Computed values

skippenite (Bi2Se2Te) [R-3m], +0.75% biaxial strain in the (0001) plane; HSE06+D3(BJ) (remark: without LO-TO splitting); highest optical phonon frequency at Γ 178 1/cm; vs measured: unstrained Bi2Se2Te (rhombohedral tetradymite-type, R-3m): highest zone-centre phonon = 159 cm⁻¹ (300 K, polarised micro-Raman)
3R-NbS2, (0001) biaxial strain, ε = -0.5%; rVV10 (remark: without LO-TO splitting); highest optical phonon frequency at Γ 371 1/cm; vs measured: unstrained NbS2 (3-layer polytype, R3m): highest zone-centre phonon = 450 cm⁻¹ (Raman spectroscopy)
orthorhombic ordered HgSe0.75S0.25 [Amm2], -3% axial strain in the [010] direction; Stillinger-Weber (force field) (remark: without LO-TO splitting); highest optical phonon frequency at Γ 345 1/cm
CsGeSbI6 [P312]; DFT (PBEsol) (remark: without LO-TO splitting); highest optical phonon frequency at Γ 167 1/cm
gamma-TiAl [P4/mmm]; GAM (remark: without LO-TO splitting); highest optical phonon frequency at Γ 349 1/cm
trigonal Hf2SnS4Se2 [P-3m1], strained +5.4% in shear between [0001] and [1-100]; r2SCAN+D3(BJ) (remark: without LO-TO splitting); highest optical phonon frequency at Γ 325 1/cm
MoPt2-type VNi2; HSE12s (remark: without LO-TO splitting); highest optical phonon frequency at Γ 285 1/cm
Co2FeSi [Fm-3m]; MACE-MPA-0 (machine-learned potential) (remark: without LO-TO splitting); highest optical phonon frequency at Γ 290 1/cm
orthorhombic Cs4Au2PSb [Amm2]; DFT (PBEsol) (remark: without LO-TO splitting); highest optical phonon frequency at Γ 307 1/cm
tetragonal Zn4Si [I-42m], constrained to the Au4Si lattice; PET-OMat-S (machine-learned potential) (remark: without LO-TO splitting); highest optical phonon frequency at Γ 274 1/cm
tetragonal Bi2O2Se [I4/mmm]; WC (remark: without LO-TO splitting); highest optical phonon frequency at Γ 434 1/cm
rhombohedral La6BiS12 [R-3]; MACE-MPA-0 (machine-learned potential) (remark: without LO-TO splitting); highest optical phonon frequency at Γ 305 1/cm